Crystal, Space group, Case, Theory, Result, experimental value
galena (lead monosulfide), -, 4.5 GPa, r2SCAN, lattice constant a 5.842 Å; density 7.969 g/cm³; mean distance to the nearest neighbour 2.921 Å; shortest distance from Pb to its first shell of neighbours 2.921 Å; longest distance from Pb to its first shell of neighbours 2.921 Å; change in volume -6.512 %, "PbS (Fm-3m) at ambient pressure: a = 5.94 Å (295 K, synchrotron X-ray powder diffraction); PbS (cubic, Fm-3m) at ambient pressure: density 7500 kg/m³ (299 K)"
cubic mercury difluoride, Fm-3m, 1.5 GPa, r2SCAN, lattice constant a 5.537 Å; density 9.334 g/cm³; mean distance to the nearest neighbour 2.398 Å; shortest distance from Hg to its first shell of neighbours 2.398 Å; longest distance from Hg to its first shell of neighbours 2.398 Å; change in volume -1.369 %, "HgF2 (fluorite type, Fm-3m) at ambient pressure: a = 5.54 Å"
orthorhombic B3N2P, Imm2, -, r2SCAN, lattice constant a 2.788 Å; lattice constant b 8.422 Å; lattice constant c 3.948 Å; density 3.276 g/cm³; mean distance to the nearest neighbour 1.643 Å, -
tetragonal PbTiO3, P4mm, -1% biaxial strain in the (001) plane, PBEsol, lattice constant a 3.823 Å; density 7.811 g/cm³; mean distance to the nearest neighbour 1.982 Å; shortest distance from Pb to its first shell of neighbours 2.479 Å; longest distance from Pb to its first shell of neighbours 2.778 Å; strain normal to the (001) plane 3.540 %, "unstrained PbTiO3 (macedonite, tetragonal perovskite, P4mm): density 7.82 g/cm³; unstrained PbTiO3 (tetragonal perovskite, P4mm): a = 3.904, c = 4.152 Å (300 K)"
hexagonal indium mononitride, -, (0001) plane strained biaxially by -3%, PBEsol, lattice constant a 3.425 Å; lattice constant c 5.837 Å; density 7.215 g/cm³; mean distance to the nearest neighbour 2.124 Å; shortest distance from N to its first shell of neighbours 2.124 Å; longest distance from N to its first shell of neighbours 2.142 Å, "unstrained InN (P63mc): a = 3.533, c = 5.693 Å (300 K); unstrained InN (wurtzite, P63mc): density 6810 kg/m³, or 6.81 g/cm³ (300 K)"
calcium dicarbide-I, -, -, r2SCAN, lattice constant a 3.873 Å; lattice constant c 6.406 Å; density 2.216 g/cm³; mean distance to the nearest neighbour 1.695 Å; shortest distance from Ca to its first shell of neighbours 2.576 Å; longest distance from Ca to its first shell of neighbours 2.809 Å, "a = 3.878, c = 6.383 Å (tetragonal), density 2.11 g/cm³"
Ba2ZnWO6, Fm-3m, at 8 GPa, PBEsol, lattice constant a 7.957 Å; density 8.171 g/cm³; mean distance to the nearest neighbour 2.110 Å; shortest distance from W to its first shell of neighbours 1.915 Å; longest distance from W to its first shell of neighbours 1.915 Å; change in volume -4.812 %, Ba2ZnWO6 (Fm-3m) at ambient pressure: a = 8.116 Å
xenotime YPO4, I41/amd, -, PBEsol, lattice constant a 6.883 Å; lattice constant c 6.006 Å; density 4.292 g/cm³; mean distance to the nearest neighbour 1.673 Å, "a = 6.882, c = 6.018 Å (zircon), density 4.277 g/cm³ (xenotime, X-ray density)"
cubic AlLiSi, F-43m, -, r2SCAN, lattice constant a 5.910 Å; density 1.995 g/cm³; mean distance to the nearest neighbour 2.559 Å; shortest distance from Si to its first shell of neighbours 2.559 Å; longest distance from Si to its first shell of neighbours 2.559 Å, a = 5.922 Å (MgAgAs type)
2H-SnS2, P-3m1, -3% biaxial strain in the (0001) plane, PBE+D3(BJ), lattice constant a 3.558 Å; lattice constant c 5.930 Å; density 4.670 g/cm³; mean distance to the nearest neighbour 2.553 Å; shortest distance from S to its first shell of neighbours 2.553 Å; longest distance from S to its first shell of neighbours 2.553 Å, "unstrained SnS2 (P-3m1): a = 3.651, c = 5.904 Å (single crystal, vapor transport, 750-700 C, X-ray diffraction), density 4.5 g/cm³ (288 to 298 K)"
sphalerite (zinc monosulfide), -, 2.5 GPa, PBEsol, lattice constant a 5.306 Å; density 4.331 g/cm³; mean distance to the nearest neighbour 2.298 Å; shortest distance from Zn to its first shell of neighbours 2.298 Å; longest distance from Zn to its first shell of neighbours 2.298 Å; change in volume -2.899 %, "ZnS (sphalerite, F-43m) at ambient pressure: a = 5.406 Å (synthetic), density 4.1 g/cm³"
hexagonal close-packed yttrium, -, 1.5 GPa, PBEsol, lattice constant a 3.554 Å; lattice constant c 5.541 Å; density 4.872 g/cm³; mean distance to the nearest neighbour 3.448 Å; shortest distance from Y to its first shell of neighbours 3.448 Å; longest distance from Y to its first shell of neighbours 3.554 Å, "Y (hcp, P63/mmc) at ambient pressure: density 4.47 g/cm³ (298 K); Y (hexagonal, P63/mmc) at ambient pressure: a = 3.65, c = 5.73 Å"
trigonal AlInPAs, P3m1, (0001) plane strained biaxially by -1.2%, PBEsol, lattice constant a 4.030 Å; lattice constant c 6.737 Å; density 4.341 g/cm³; mean distance to the nearest neighbour 2.425 Å; shortest distance from As to its first shell of neighbours 2.463 Å; longest distance from As to its first shell of neighbours 2.627 Å, -
tetragonal Al2InBN4, P-42m, uniaxial [001] strain of +2%, PBEsol, lattice constant a 4.346 Å; lattice constant c 4.356 Å; density 4.756 g/cm³; mean distance to the nearest neighbour 1.775 Å; shortest distance from B to its first shell of neighbours 1.654 Å; longest distance from B to its first shell of neighbours 1.654 Å, -
tetragonal GaB2N2P, I-4m2, (001) plane strained biaxially by +3.6%, PBEsol, lattice constant a 3.082 Å; lattice constant c 12.63 Å; density 4.160 g/cm³; mean distance to the nearest neighbour 1.809 Å; shortest distance from P to its first shell of neighbours 1.930 Å; longest distance from P to its first shell of neighbours 1.930 Å, -
vacancy-ordered double perovskite Rb2SnCl6, Fm-3m, -, r2SCAN, lattice constant a 10.16 Å; density 3.185 g/cm³; mean distance to the nearest neighbour 2.702 Å, "a = 10.02 Å (single crystal, 105 K, single-crystal X-ray diffraction)"
tetragonal strontium acetylide, -, uniaxial [110] strain of -1%, r2SCAN, lattice constant a 4.088 Å; lattice constant c 6.817 Å; density 3.255 g/cm³; mean distance to the nearest neighbour 1.764 Å; shortest distance from Sr to its first shell of neighbours 2.781 Å; longest distance from Sr to its first shell of neighbours 2.975 Å, "unstrained SrC2 (I4/mmm): density 3.26 g/cm³ (X-ray density); unstrained SrC2 (tetragonal, I4/mmm): a = 4.11, c = 6.68 Å"
zinc-blende boron monophosphide, F-43m, uniaxial [111] strain of +1%, PBEsol, lattice constant a 4.535 Å; density 2.976 g/cm³; mean distance to the nearest neighbour 1.961 Å; shortest distance from B to its first shell of neighbours 1.961 Å; longest distance from B to its first shell of neighbours 1.973 Å; mean transverse strain -0.093 %, "unstrained BP (sphalerite, F-43m): a = 4.538 Å (298 K, low-temperature form), density 2.97 g/cm³ (theoretical (X-ray) density)"
RbO3Br, R3m, -1% biaxial strain in the (0001) plane, r2SCAN, lattice constant a 6.134 Å; lattice constant c 8.146 Å; density 4.005 g/cm³; shortest distance from Rb to its first shell of neighbours 3.040 Å; longest distance from Rb to its first shell of neighbours 3.109 Å, "unstrained RbO3Br (R3m): a = 6.218, c = 8.099 Å (298 K, X-ray powder diffraction)"
rhombohedral B2PSb, R3m, uniaxial [0001] strain of +3%, PBEsol, lattice constant a 3.441 Å; lattice constant c 17.50 Å; density 4.840 g/cm³; mean distance to the nearest neighbour 2.046 Å; shortest distance from B to its first shell of neighbours 1.959 Å; longest distance from B to its first shell of neighbours 2.341 Å, -
trigonal Bi2Mg2Ca, P-3m1, 4 GPa, PBEsol, lattice constant a 4.612 Å; lattice constant c 7.331 Å; density 6.230 g/cm³; mean distance to the nearest neighbour 2.911 Å; shortest distance from Ca to its first shell of neighbours 3.163 Å; longest distance from Ca to its first shell of neighbours 3.163 Å, "Bi2Mg2Ca (Al2CaSi2 type, P-3m1) at ambient pressure: density 5.8 g/cm³ (direct density measurement); Bi2Mg2Ca (P-3m1) at ambient pressure: a = 4.724, c = 7.651 Å (173 K, diffraction)"
TaWMo2, P2/m, -, PBEsol, lattice constant a 2.757 Å; lattice constant b 4.455 Å; lattice constant c 5.258 Å; density 14.53 g/cm³; mean distance to the nearest neighbour 2.731 Å; β of the conventional cell 99.94 °, -
trigonal AlIn2N3, P-3m1, -, PBEsol, lattice constant a 3.148 Å; lattice constant c 7.798 Å; density 7.411 g/cm³; mean distance to the nearest neighbour 2.201 Å; shortest distance from N to its first shell of neighbours 2.122 Å; longest distance from N to its first shell of neighbours 2.310 Å, -
K2NiF4-type dibarium stannate, -, -, PBEsol, lattice constant a 4.153 Å; lattice constant c 13.16 Å; density 6.691 g/cm³; mean distance to the nearest neighbour 2.220 Å; shortest distance from Sn to its first shell of neighbours 2.072 Å; longest distance from Sn to its first shell of neighbours 2.077 Å, "a = 4.13, c = 13.27 Å; Ba2SnO4 (I4/mmm): density 6.4 g/cm³ (nanostructure, experimental, nanocrystalline powder, hydrostatic in toluene)"